DFT results

| Compound | Space group | System | Method | Remark | Result | experiment |
|---|---|---|---|---|---|---|
| Ca2VAsO7 | Cm | -0.5% [100] uniaxial strain | HSE06+BSE | - | E_b^exc of the direct-exciton ground state 2.517 eV; energy of the first bright exciton 3.459 eV; index of refraction n at a wavelength of 589 nm accounting for electron-hole attraction 1.874 | - |
| LaFe2Si | C2/m | - | r²SCAN | - | electronic DOS in a window of about ±0.4 eV centered on the Fermi energy 0.751 states/eV per atom; spin polarization around the Fermi energy -19.24 %; maximum local spin moment 2.164 Bohr magnetons | - |
| ScInS2 | R-3m | - | LDA | doubtful: the gap is so narrow that the bands may be crossed or inverted | calculated band gap E_g 0.08 eV | - |
| ZrNbAs | I4/mmm | (001) in-plane biaxial strain of -1.6% | TM | - | electronic DOS in a window of about ±0.2 eV centered on the Fermi energy 0.524 states/eV per atom; half-trace of the in-plane stress tensor (compression negative) -4.846 GPa | - |
| Be3Cd2Zn2S7 | R3m | - | PBEsol | - | static ε_r 9.0 | - |
| Cd2SnSiBi4 | I-42m | - | HSE06 | - | formation enthalpy 0.15 eV atom⁻¹ | - |
| SrRuHgH6 | R3m | - | PBE0 | - | single-crystal elastic constant C33 48.58 GPa; single-crystal elastic constant C44 10.48 GPa; Poisson's ratio (Voigt–Reuss–Hill average) 0.300; longitudinal sound speed in the polycrystalline material 3.283 km s⁻¹; v_t (polycrystal) 1.756 km s⁻¹; θ_D from the mean sound velocity 259.5 K | - |
| Zr3AuAl3Si2 | P-62m | - | vdW-DF3-opt1 | - | electronic DOS in a window of about ±0.2 eV centered on the Fermi energy 0.599 states/eV per atom | - |
| HfO2 | Pca21 | +2% biaxial strain in the (100) plane, other dimensions held | HSE06 | - | calculated band gap E_g 5.96 eV | HfO2 (phase not stated): band gap 6.0 eV (gate oxide) |
| InGaAl2N4 | P-42m | - | r²SCAN | - | a-axis lattice constant 4.558 Å; lattice constant c 4.558 Å; ρ_calc 5.165 g/cm³; average nearest-neighbour interatomic distance 1.944 Å; distance from aluminum to the closest atom in its first coordination shell 1.910 Å; distance from Al to its farthest first-shell neighbor 1.910 Å | - |
| HfZn3Ga3 | R-3m | - | PBEsol | - | lowest optical-branch frequency at the BZ center (negative for an imaginary mode) 54.28 cm-1; ρ_ph(300 K) in the ab plane 18.41 μΩ·cm; phonon-limited resistivity along the c axis at 300 K 26.03 μΩ·cm; dimensionless electron–phonon coupling λ_el-ph 0.389; electron MFP at 300 K 9.614 nm | - |
| strontium pyroniobate (Sr2Nb2O7) | C2/m | - | r²SCAN | doubtful | electron band mass 2.24 m₀ | - |
| Cu3PSSe3 | Cm | - | evGW@r2SCAN | - | calculated lowest direct bandgap 0.824 eV | - |
| MoPt4 | I4/m | +1% biaxial (001) strain at constant perpendicular cell length | PBEsol | - | lowest optical-branch frequency at the BZ center (negative for an imaginary mode) 112.1 cm-1 | - |
| In3Ga2AlP6 | P-4m2 | - | PBEsol | - | calculated band gap E_g 1.13 eV | - |
| ZrSSe | P21/m | +1.5% biaxial strain in the (100) plane, other dimensions held | DD-r2SCANH | doubtful: the step to a band edge, which was taken from another method's bands, may not hold here | calculated band gap E_g 1.69 eV | ZrSSe (P-3m1): band gap 1.46 eV (single crystal, n-type, approximate) |
| cubic niobium-tin | - | -1.6% [001] uniaxial strain | r²SCAN | - | average volume per atom 18.6 Å^3/atom | unstrained Nb3Sn (Pm-3n): volume 18.64 Å³/atom (diffraction) |
| TaTiFe4 | F-43m | - | r²SCAN | doubtful | electronic DOS in a window of about ±0.2 eV centered on the Fermi energy 0.697 states/eV per atom; spin polarization around the Fermi energy -13.16 %; maximum local spin moment 2.389 Bohr magnetons | - |
| SrAg2GaGe | Imm2 | - | PBEsol | - | formation enthalpy -0.34 eV atom⁻¹ | - |
| RuMn | R-3m | - | HSE06 | not the ground state; doubtful | calculated band gap E_g 0.00 eV | - |
| BaScCu2Ge2 | P-3m1 | - | PBEsol | without LO-TO splitting | maximum zone-center phonon frequency (no LO-TO splitting) 240 cm-1 | - |
| ordered Sn0.5Ge0.25Si0.25 | P-4m2 | under 8 GPa | r²SCAN | - | average volume per atom 25.1 Å^3/atom | - |
| In4Bi | P-3m1 | +1.6% [1-100] uniaxial strain | PBEsol | - | lowest optical-branch frequency at the BZ center (negative for an imaginary mode) 19.91 cm-1 | - |
| AgGeSeS2 | C2/m | (001) in-plane biaxial strain of -1.5% | r2SCAN+SOC | - | electronic DOS in a window of about ±0.2 eV centered on the Fermi energy 0.569 states/eV per atom | - |
| CsN2 | I4/mmm | - | WC | - | ρλ perpendicular to the c-axis 22.90 10⁻¹⁶ Ω m²; ρλ along the c-axis 11.55 10⁻¹⁶ Ω m² | - |
| stannite Cu2HgSnTe4 | - | - | r²SCAN | - | average volume per atom 30.3 Å^3/atom | - |
| Zr6Al2GaC3 | C2/m | -1% biaxial strain in the (001) plane | PBEsol | - | calculated band gap E_g 0.00 eV | - |
| NaYO2 | P63/mmc | +2% uniaxial strain along [11-20], other dimensions held | r2SCAN+SOC | - | elastic strain energy 3.864 meV per atom; uniaxial normal stress (compression negative) 4.336 GPa | - |
| wurtzite CdS | P63mc | - | PET-OMat-S (machine-learned potential) | - | Tr(κ_L)/3 at 300 K 15.02 W/(m·K); κ_lat ⊥ c at 300 K 14.46 W/(m·K); κ_L along the c axis at 300 K 16.14 W/(m·K); isotopically pure lattice thermal conductivity κ_pure at 300 K, averaged over x, y and z 15.70 W/(m·K) | thermal conductivity 20 W/(m K) (300 K, approximate), thermal conductivity 14 W/(m K) (greenockite, in the basal plane), thermal conductivity 20 W/(m K) (along c, 300 K) |
| PdZnAs | F-43m | - | LDA | - | electronic DOS in a window of about ±0.4 eV centered on the Fermi energy 0.336 states/eV per atom | - |
| In3BP2As2 | Amm2 | - | mTASK | doubtful: the gap is so narrow that the bands may be inverted | hole conductivity effective mass (directional harmonic mean) 0.088 m₀ | - |
| MoRu2Si | P4/mmm | - | r²SCAN | - | formation enthalpy -0.38 eV atom⁻¹ | - |